First-principles data

Crystal, Symmetry, Case, experiment, Functional, Result
Sc2InN3, "I4/mmm, no. 139", -, -, DFT-PBE, lattice constant a 3.236 angstrom; c 13.83 angstrom; mass density 5.657 g cm⁻³; mean nearest-neighbour distance 2.238 angstrom; min. Sc–1NN distance 2.212 angstrom; maximum first-shell Sc–neighbour separation r_max 2.328 angstrom
Fe3PtNi8, "Pmmm, no. 47", biaxially strained by -1.5% in the (100) plane, -, DFT-PBEsol, lattice constant a 3.601 angstrom; b-axis lattice constant 3.489 angstrom; c 10.42 angstrom; mass density 10.55 g cm⁻³; mean nearest-neighbour distance 2.439 angstrom; min. Ni–1NN distance 2.418 angstrom
monoclinic Ag2Te, -, biaxially strained by -1.5% in the (010) plane, "Ag2Te (monoclinic beta phase, P21/c): a = 8.162, b = 4.467, c = 8.973 Å (P21/c setting, on the paper's own axes); unstrained Ag2Te (α, monoclinic, P21/c): density = 8.41 g/cm³", DFT-PBEsol, lattice constant a 7.715 angstrom; b-axis lattice constant 4.485 angstrom; c 8.849 angstrom; mass density 8.818 g cm⁻³; mean nearest-neighbour distance 2.790 angstrom; min. Ag–1NN distance 2.785 angstrom
antifluorite Mg2Pb, -, pressurized to 1.5 GPa, "Mg2Pb (antifluorite, Fm-3m) at ambient pressure: density = 5.1 g/cm³; Mg2Pb (fluorite type (C1), Fm-3m) at ambient pressure: a = 6.82 Å", DFT (r2SCAN), lattice constant a 6.746 angstrom; mass density 5.534 g cm⁻³; mean nearest-neighbour distance 2.921 angstrom; min. Pb–1NN distance 2.921 angstrom; maximum first-shell Pb–neighbour separation r_max 2.921 angstrom; volumetric change -3.229 %
K3Mn2F9, "P1, no. 1", -, -, PBE+U, lattice constant a 6.027 angstrom; b-axis lattice constant 6.035 angstrom; c 14.78 angstrom
PtSTe, "P3m1, no. 156", pressurized to 1.5 GPa, -, r2SCAN+D3(BJ), lattice constant a 3.816 angstrom; c 4.818 angstrom; mass density 9.694 g cm⁻³; mean nearest-neighbour distance 2.533 angstrom; min. S–1NN distance 2.492 angstrom; maximum first-shell S–neighbour separation r_max 2.492 angstrom
ZnSiO3, "C2/m, no. 12", -, "ZnSiO3 (ilmenite, R-3): density = 5.253 g/cm³ (X-ray density, powder X-ray diffraction)", DFT-PBEsol, lattice constant a 12.19 angstrom; b-axis lattice constant 2.818 angstrom; c 5.723 angstrom; mass density 4.958 g cm⁻³; mean nearest-neighbour distance 1.764 angstrom; conventional unit-cell parameter β 105.4 deg
PtPdNi2, C2/m, -1% uniaxial strain along [100], -, DFT-PBEsol, lattice constant a 8.404 angstrom; b-axis lattice constant 2.670 angstrom; c 4.633 angstrom; mass density 13.59 g cm⁻³; mean nearest-neighbour distance 2.571 angstrom; min. Pd–1NN distance 2.575 angstrom
Cd5HgS6, "Cm, no. 8", -, -, DFT-PBEsol, lattice constant a 21.45 angstrom; b-axis lattice constant 4.134 angstrom; c 7.152 angstrom; mass density 5.303 g cm⁻³; mean nearest-neighbour distance 2.527 angstrom; conventional unit-cell parameter β 109.4 deg
AuInSn, Amm2, +1% uniaxial strain along [001], -, DFT (r2SCAN), lattice constant a 4.691 angstrom; b-axis lattice constant 9.269 angstrom; c 13.53 angstrom; mass density 9.723 g cm⁻³; mean nearest-neighbour distance 2.855 angstrom; min. Au–1NN distance 2.841 angstrom
epsilon-Ag3Sn, -, biaxially strained by +0.8% in the (001) plane, "Ag3Sn (Pmmn): a = 4.78, b = 5.968, c = 5.184 Å (diffraction, on the paper's own axes); unstrained Ag3Sn (Pmmn): density = 9.83 g/cm³ (aged filings)", DFT-PBEsol, lattice constant a 4.825 angstrom; b-axis lattice constant 5.978 angstrom; c 5.079 angstrom; mass density 10.03 g cm⁻³; mean nearest-neighbour distance 2.909 angstrom; min. Ag–1NN distance 2.903 angstrom
Ge3C, P3m1, at 4 GPa, -, DFT (LDA), lattice constant a 3.523 angstrom; c 11.88 angstrom; mass density 5.979 g cm⁻³; mean nearest-neighbour distance 2.103 angstrom; min. C–1NN distance 1.956 angstrom; maximum first-shell C–neighbour separation r_max 2.110 angstrom
Ge2Sb2Te5, "Cm, no. 8", biaxially strained by +2.4% in the (100) plane, "unstrained Ge2Sb2Te5 (trigonal, P-3m1): density = 6.35 g/cm³ (single crystal, X-ray density)", DFT (r2SCAN), lattice constant a 13.88 angstrom; b-axis lattice constant 6.229 angstrom; c 9.821 angstrom; mass density 5.817 g cm⁻³; mean nearest-neighbour distance 2.820 angstrom; min. Te–1NN distance 2.723 angstrom
CaCoOS, "Cmcm, no. 63", -, -, DFT-PBE, lattice constant a 3.646 angstrom; b-axis lattice constant 12.00 angstrom; c 5.670 angstrom; mass density 3.939 g cm⁻³; mean nearest-neighbour distance 2.167 angstrom
MoPI, "P-6m2, no. 187", pressurized to 1 GPa, -, rev-vdW-DF2, lattice constant a 3.381 angstrom; c 12.31 angstrom; mass density 6.915 g cm⁻³; mean nearest-neighbour distance 2.617 angstrom; min. I–1NN distance 2.797 angstrom; maximum first-shell I–neighbour separation r_max 2.797 angstrom
rutile WO2, "P42/mnm, no. 136", biaxially strained by +1.6% in the (001) plane, unstrained WO2 (P21/c): density = 11.05 g/cm³, DFT-PBEsol, lattice constant a 5.044 angstrom; c 2.655 angstrom; mass density 10.61 g cm⁻³; mean nearest-neighbour distance 1.995 angstrom; min. O–1NN distance 1.995 angstrom; maximum first-shell O–neighbour separation r_max 2.057 angstrom
MgCuPCl, "R3m, no. 160", -, -, PBE+D3(BJ), lattice constant a 3.649 angstrom; c 19.60 angstrom; mass density 3.400 g cm⁻³; mean nearest-neighbour distance 2.370 angstrom
NdOBr, "Cmme, no. 67", -, -, DFT-PBEsol, lattice constant a 5.607 angstrom; b-axis lattice constant 5.633 angstrom; c 7.492 angstrom; mass density 6.741 g cm⁻³; mean nearest-neighbour distance 2.599 angstrom
Ti2Mo3Ni, P3m1, at 5 GPa, -, DFT-PBEsol, lattice constant a 2.707 angstrom; c 13.76 angstrom; mass density 8.409 g cm⁻³; mean nearest-neighbour distance 2.636 angstrom; min. Mo–1NN distance 2.616 angstrom; maximum first-shell Mo–neighbour separation r_max 2.892 angstrom
TaW2N3, "P-6m2, no. 187", -, -, DFT-PBEsol, lattice constant a 2.877 angstrom; c 17.21 angstrom; mass density 15.89 g cm⁻³; mean nearest-neighbour distance 2.183 angstrom; min. N–1NN distance 2.158 angstrom; maximum first-shell N–neighbour separation r_max 2.225 angstrom
cubic perovskite CsPbCl3, -, biaxially strained by +1.6% in the (111) plane, "unstrained CsPbCl3 (cubic perovskite, Pm-3m): a = 5.599 Å (above 47 C), density = 4.168 g/cm³ (323 K, X-ray density)", DFT-PBEsol, lattice constant a 5.633 angstrom; mass density 4.152 g cm⁻³; mean nearest-neighbour distance 3.040 angstrom; min. Cl–1NN distance 2.817 angstrom; maximum first-shell Cl–neighbour separation r_max 2.817 angstrom; strain component in the direction normal to (111) -2.183 %
Bi3Sb5, "R3m, no. 160", biaxially strained by +0.75% in the (0001) plane, -, DFT-PBEsol, lattice constant a 8.883 angstrom; c 11.25 angstrom; mass density 8.006 g cm⁻³; mean nearest-neighbour distance 2.969 angstrom; min. Sb–1NN distance 2.934 angstrom; maximum first-shell Sb–neighbour separation r_max 3.440 angstrom
Mg3Zn4O7, R3m, -, -, DFT-PBE, lattice constant a 3.268 angstrom; c 55.93 angstrom; mass density 4.300 g cm⁻³; mean nearest-neighbour distance 1.997 angstrom; min. Zn–1NN distance 2.002 angstrom; maximum first-shell Zn–neighbour separation r_max 2.009 angstrom
HfO2, P42/nmc, +1.5% biaxial strain in the (001) plane, "unstrained HfO2 (tetragonal, P42/nmc): density = 10.01 g/cm³ (high-temperature phase)", DFT-PBEsol, lattice constant a 3.605 angstrom; c 5.102 angstrom; mass density 10.54 g cm⁻³; mean nearest-neighbour distance 2.072 angstrom; min. Hf–1NN distance 2.072 angstrom; maximum first-shell Hf–neighbour separation r_max 2.072 angstrom